Computed values

At the DFT (PBEsol) level, a Bi dopant on a Mg site in orthorhombic ordered Mg0.25Zn0.75O in Amm2 (substituted fraction x = 1/4) shows a calculated widest band gap in the vicinity of the Fermi level of 1.580 eV and a calculated highest occupied to lowest unoccupied eigenvalue gap of 0.000 eV. When Mg0.25Zn0.75O (alloy, wurtzite, P63mc) is measured, the band gap is 3.8 eV (film, 300 K, optical absorption).